Simulation summary

DFT (r2SCAN) gives ordered Mg₀.₅Zn₀.₅O [P3m1] ((0001) biaxial strain, ε = -2%) a theoretical Eg^dir of 2.100 eV. As measured, Mg0.5Zn0.5O (alloy, P63mc) has a band gap of 4.5 eV (film).

DFT (r2SCAN) gives ZrLa₃O [Pm3̄m] an electron-phonon interaction constant lambda of 0.694 and an electron mean free path (EMFP) at room temperature of 2.866 nm.

r²SCAN+D3(BJ) gives GaInCdSe₂Te₂ [C2] an atomic volume of 30.7 Å³/atom.

vdW-DF2 gives TiAgGa [P4/nmm] (remark: doubtful: it includes the strain energy of another functional's geometry) a formation energy from the elements of 0.03 eV/atom.

SevenNet-l3i5 (machine-learned potential) predicts that Rb5NaH6 [P-62m] has a Hill-averaged shear modulus GH of 4.35 GPa, an aggregate Young's modulus Y (VRH) of 12.12 GPa, a highest zone-center phonon frequency of the computed cell of 834.7 cm⁻¹, an E_mix (ref. NaH and RbH, both P63/mmc) of 24.28 meV atom⁻¹ and a Voigt-Reuss-Hill Poisson ratio ν_VRH of 0.393.

hybrid DFT (HSE06) predicts that B₅N₂As₃ [Imm2] (remark: without LO-TO splitting) has a highest-frequency Γ mode without LO–TO splitting of 986 cm⁻¹.

hybrid DFT (HSE06) gives Sc₃LuS₃O₄ [Amm2] (remark: doubtful: the cell and its end members may not have kept one structure) an E_mix (ref. Lu₄S₃O₄ and Sc₄S₃O₄, both Amm2) of 18.83 meV atom⁻¹.

DFT (r2SCAN) gives A15 V3Ga [Pm-3n] (+1.8% shear strain between [110] and [001]) a softest optical mode frequency at q = 0 (negative if unstable) of 83.79 cm⁻¹.

r²SCAN0+SOC predicts that Ga5PAsSb3 [R3m] has an atomic volume of 25.4 Å³/atom.

DFT (r2SCAN) predicts that SnGaAgSe₄ [I4̄] has a crystallographic density Dx of 5.281 g/cc, a mean nearest-neighbour distance of 2.477 Å, an a of 5.960 Å, a lattice constant c of 10.84 Å and an average nearest-neighbor distance at the 4-coordinate Sn site of 2.559 Å. Experimentally, SnGaAgSe4 (tetragonal) has a density of 5.419 g/cm³ (calculated from X-ray cell).

r²SCAN+rVV10 predicts that NiSc₂As [Amm2] has a formation energy from the elements of -1.02 eV/atom.

optB86b-vdW+U gives ScGd₃C [Pm3̄m] (keeping the Gd₃ScO lattice) a theoretical band gap Eg of 0.00 eV.